Calculated properties

Calculations on K2NaBr3 (Immm) with DFT-r2SCAN yield a V/N of 32.8 Å³/atom.

In experiments on Ag3PS4 (Pmn21), the volume is 21.32 Å³/atom (diffraction). With PET-MAD-S 1.6 (machine-learned potential), we obtain for Ag3PS4 (Pmn21) a V/N of 21.3 Å³/atom.